* monoclinic Co3Cu3Ni2 (space group P2/m): HSE06 calculated band gap 0.0 eV
* monoclinic Na4MgGe2Se6 (space group C2): M05 calculated band gap 3.8 eV [experiment: band gap = 2.53 eV (UV-vis-NIR diffuse reflectance)]
* trigonal Rb2NaMnH6 (space group P-3m1): HISS calculated band gap 3.6 eV
* YScGa2O6 (space group P-3): PBEsol calculated band gap 2.9 eV
* rhombohedral YRhZnCd3 (space group R3m): HSE06 calculated band gap 0.1 eV
* CsRb3Ca2H8 (space group Amm2): HSE06 calculated band gap 4.2 eV
* (110) orthorhombic Ca2AgN surface (space group Cmcm), 10.4 Å film: HSE06 calculated band gap 0.0 eV
* CaYCuTe3 (space group P21/m), (010) surface, 4.2 Å film: BLYP calculated band gap 1.6 eV
* orthorhombic Si4CSn3 (space group Pmm2): HSE06 calculated band gap 0.0 eV
* rhombohedral ordered Ba1.5Sr1.5Sn0.5Ge0.5O (space group R-3m): PBEsol calculated band gap 0.0 eV
* (100) monoclinic TiNb4 surface (space group C2/m), 20.2 Å film: PBEsol calculated band gap 0.0 eV
* (110) tetragonal ordered Zr0.8Ti0.2N surface (space group I4/m), 15.1 Å film: HSE03 calculated band gap 0.0 eV